| formula | symmetry | experiment | functional | volume per atom [Å^3/atom] |
|---|---|---|---|---|
| Nd2Te3 | Pnma | volume = 31.72 Å³/atom (153 K, diffraction) | r²SCAN | 33 |
| Sc6TeO12 | R-3 | - | HSEsol | 11 |
| YHfPd6 | R-3m | - | r²SCAN | 16 |
| potassium tetrahydridozincate (K2ZnH4) | Pnma | - | r²SCAN | 16 |